{"compound": "Ti3GaO", "space_group": "Cmcm", "method": "PBEsol", "remark": "without LO-TO splitting", "maximum zone-center phonon frequency (no LO-TO splitting) [cm⁻¹]": 527}
{"compound": "Cr2ZrS4", "space_group": "C2/m", "system": "(001) facet, film 16.2 angstroms in thickness", "method": "PBEsol", "WF [eV]": 4.46}
{"compound": "Ba2LuInO5", "space_group": "Cm", "method": "SevenNet-l3i5+D3(BJ) (machine-learned potential)", "bulk elastic modulus [GPa]": 75}
{"compound": "BaZnGa", "space_group": "Pnma", "system": "neutral V_Zn, 24-atom supercell", "method": "r2SCAN+D4", "D(E) averaged from about 0.4 eV below to about 0.4 eV above EF [states/eV per atom]": 0.597}
{"compound": "TaW3S2Se6", "space_group": "P-6m2", "method": "r2SCAN+D3(BJ)", "D(E) averaged from about 0.4 eV below to about 0.4 eV above EF [states/eV per atom]": 0.167}
{"compound": "WAlC2", "space_group": "P3m1", "system": "Si_C (next to 1 Al and 3 W), 1 in every 18 substituted", "method": "rMS-RPBEl", "D(E) averaged from about 0.4 eV below to about 0.4 eV above EF [states/eV per atom]": 0.314}
{"compound": "SrRh2SiGe", "space_group": "P4/nmm", "method": "r2SCAN", "lattice constant a [Å]": 4.246, "length of lattice vector c [Å]": 10.02, "density [g/cm^3]": 7.243, "⟨dNN⟩ [Å]": 2.614, "smallest interatomic separation [Å]": 2.432}
{"compound": "TaPt2", "space_group": "I4/mmm", "method": "PBEsol", "mean atomic volume [Å³ per atom]": 15.9, "observed": "TaPt2 (Cmcm): volume = 15.90 Å³/atom (diffraction)"}
{"compound": "Ba5Bi3O", "space_group": "Fmmm", "system": "neutral Bi vacancy (site 3 of 3), 36-atom cell", "method": "HSE06", "calculated widest gap in the density of states around EF [eV]": 0.516}
{"compound": "Hf3Zr4N7", "space_group": "R3", "system": "Se substituting for N (site 2 of 3), 1 in 14", "method": "r2SCAN", "lattice constant a [Å]": 8.666, "length of lattice vector c [Å]": 8.032, "average distance from the dopant site to its 6 nearest neighbors [Å]": 2.549, "volume change per atom [%]": 4.825}
{"compound": "CoPt2Cu", "space_group": "P4/mmm", "system": "(110) facet, film 3.8 angstroms in thickness", "method": "LDA", "remark": "doubtful: it includes the strain energy of another functional's geometry", "surface energy [J m⁻²]": 2.90}
{"compound": "ordered Cs0.5K0.5O4Br", "space_group": "R-3m", "method": "HSE06", "density [g/cm^3]": 3.244, "⟨dNN⟩ [Å]": 1.871, "lattice constant a [Å]": 6.082, "length of lattice vector c [Å]": 22.05, "average distance between Br and its 4 nearest neighbours [Å]": 1.616}
{"compound": "Mn2Zn5", "space_group": "C2/c", "system": "(110) facet, film 8.6 angstroms in thickness", "method": "HISS", "remark": "not the ground state", "net magnetization [μB per atom]": 1.25}
{"compound": "Cs2BaCd2O4", "space_group": "C2/m", "system": "(010) facet, film 5.9 angstroms in thickness", "method": "SCAN+rVV10", "calculated E_gap [eV]": 2.07}
{"compound": "zinc-blende CdS", "space_group": "F-43m", "system": "Pt substituting for Cd, 1 in 16", "method": "WC", "total spin moment per cell [μ_B]": 2, "highest spin magnetic moment among all atomic sites [μ_B]": 0.871}
{"compound": "Sr2SnBiO6", "space_group": "Fm-3m", "method": "TPSS", "mean atomic volume [Å³ per atom]": 15.2}
{"compound": "ordered In0.5Al0.5P0.5As0.5", "space_group": "P2221", "method": "PBEsol", "mean atomic volume [Å³ per atom]": 24.0}
{"compound": "CaCo2Si2N", "space_group": "I4/mmm", "system": "(100) facet, film 3.7 angstroms in thickness", "method": "r2SCAN", "⟨dNN⟩ [Å]": 2.002, "slab thickness d between the centres of the outermost atoms [Å]": 2.465, "smallest interatomic separation [Å]": 1.704}
{"compound": "Mg8Au3Sn2", "space_group": "Cmmm", "system": "(110) facet, film 7.6 angstroms in thickness", "method": "r2SCAN", "⟨dNN⟩ [Å]": 2.730, "slab thickness d between the centres of the outermost atoms [Å]": 5.369, "smallest interatomic separation [Å]": 2.651}
{"compound": "ScCoIn5", "space_group": "P4/mmm", "method": "r2SCAN", "lattice constant a [Å]": 4.484, "length of lattice vector c [Å]": 7.291}
{"compound": "Cs2PdS2", "space_group": "Immm", "system": "(010) facet, film 18.4 angstroms in thickness", "method": "HSE06", "calculated lowest direct band-gap energy E_dir [eV]": 1.798}
{"compound": "Sr2RuH6", "space_group": "Fm-3m", "system": "(110) facet, film 10.6 angstroms in thickness", "method": "rVV10", "electron affinity [eV]": 2.32}
{"compound": "Cs2TeO2F4", "space_group": "C2/m", "system": "(010) surface, 12.5 Å film", "method": "r2SCAN", "surface energy [J m⁻²]": 0.26}
{"compound": "LaCuSO", "space_group": "R3m", "method": "PBEsol", "median photon energy hν for optical transitions [eV]": 5.231, "mixing energy relative to LaCuO2 and LaCuS2 in the R-3m structure [meV/atom]": 31.90}
{"compound": "Y2Ni2Ga", "space_group": "Immm", "system": "Fe_Ni, 1 in every 12 substituted", "method": "r2SCAN", "remark": "doubtful", "total spin moment per cell [μ_B]": 2.704}
{"compound": "IrRhZnSi", "space_group": "F-43m", "system": "(110) facet, film 10.4 angstroms in thickness", "method": "r2SCAN", "WF [eV]": 5.07}
{"compound": "Sn5Ge3O8", "space_group": "Pmm2", "system": "Pb substituting for Sn (site 4 of 5), 1 in 10", "method": "PET-OMat-S (machine-learned potential)", "remark": "doubtful: it includes the strain energy of another functional's geometry", "energy of substitution [eV]": 0.33}
{"compound": "Cu8P", "space_group": "I4/mmm", "method": "TM", "remark": "doubtful: it includes the strain energy of another functional's geometry", "heat of formation [eV atom⁻¹]": -0.02}
{"compound": "ordered GeS0.375Se0.5Te0.125", "space_group": "Cm", "system": "Sb_Se (site 2 of 4), 1 in every 12 substituted", "method": "PBEsol", "lattice constant a [Å]": 6.735, "unit-cell parameter b [Å]": 3.890, "length of lattice vector c [Å]": 26.24, "average distance from the dopant site to its 6 nearest neighbors [Å]": 2.811, "volume change per atom [%]": 0.116}
{"compound": "Te4O9", "space_group": "R-3", "system": "As_Te (6-fold site), 1 in every 8 substituted", "method": "rev-vdW-DF2", "remark": "doubtful", "energy of substitution [eV]": 1.05}
{"compound": "HfTe3", "space_group": "P21/m", "system": "Zr_Hf, 1 in every 8 substituted", "method": "HSE06+D3(BJ)", "D(E) averaged from about 0.4 eV below to about 0.4 eV above EF [states/eV per atom]": 0.242}
{"compound": "Rh6Zn5B", "space_group": "Immm", "method": "PBEsol", "remark": "without LO-TO splitting", "maximum zone-center phonon frequency (no LO-TO splitting) [cm⁻¹]": 318}